First-principles data

DFT (r2SCAN) predicts that CrAgF5 (space group No. 15) has a volume of 13 Å³/atom.
r2SCAN+D4 predicts that GeAs (space group C2) has a formation energy of 0.1 eV/atom.
DFT (r2SCAN) gives TiNiZn (space group P63/mmc) a magnetic moment of 0.0 μB/atom.
DFT (r2SCAN) gives TlK3O3 (space group No. 12) a formation energy of -1.2 eV/atom.
DFT (r2SCAN) gives Bi4Y3O8Cl5 (space group No. 99) an electronic permittivity by r2SCAN of 4.96.
DFT (r2SCAN) predicts that SrPtGe3 (space group I4mm) has a magnetic moment of 0.0 μB/atom.
the RPA on formation and cohesion (on PBEsol's orbitals) gives Rh3YB2 (space group No. 191) a formation energy by the RPA of -0.73 eV per atom and a cohesive energy by the RPA of 5.94 eV per atom.
hybrid DFT (HSE06) predicts that InCs5S4 (space group No. 82) has a computed least direct gap of 2.74 eV.
DFT (r2SCAN) gives akimotoite (MgSiO3) an electronic permittivity by r2SCAN of 3.00. When MgSiO3 (Pbca) is measured, the electronic permittivity is 2.76 (along a, 60 K, polarised infrared reflectance).
r2SCAN+D4 predicts that As4O4F12 (space group No. 21) has a magnetic moment of 0.0 μB/atom.
DFT (r2SCAN) predicts that VGdB4 (space group No. 191) has a density of 7.11 g/cm³, a cohesive energy of 6.24 eV/atom and a states at Fermi level of 0.21 per eV per atom.
r2SCAN+U, with Eu²⁺ and U = 5 eV gives AuNi4Eu (space group No. 216) a position of the lowest empty 4f level by r2SCAN+U of 9.0 eV and a position of the highest filled 4f level by r2SCAN+U of -0.4 eV.